HSE06 predicts that rhombohedral MgLa2SnO6 [R-3, rhombohedral] (under uniaxial strain of +0.8% in the [0001] direction) (remark: without LO-TO splitting) has a maximum zone-center phonon frequency (no LO-TO splitting) of 687 cm^-1. As measured, unstrained MgLa2SnO6 (P21/c) has a highest zone-centre phonon of 668.6 cm⁻¹ (powder, Raman).

rVV10 predicts that Ge2Se3 [R-3] (remark: without LO-TO splitting) has a maximum zone-center phonon frequency (no LO-TO splitting) of 175 cm^-1.

r²SCAN gives tetragonal Pd5Sn7 [I4mm, tetragonal] (under uniaxial strain of -4.5% in the [100] direction) (remark: without LO-TO splitting) a maximum zone-center phonon frequency (no LO-TO splitting) of 205 cm^-1.

r²SCAN+D3(BJ)-ATM predicts that α-BeO ([1-100]–[11-20] shear strain: +2.25%) (remark: without LO-TO splitting) has a maximum zone-center phonon frequency (no LO-TO splitting) of 902 cm^-1. Experiment gives unstrained BeO (bromellite, P63mc) a highest zone-centre phonon of 1097 cm⁻¹ (Raman).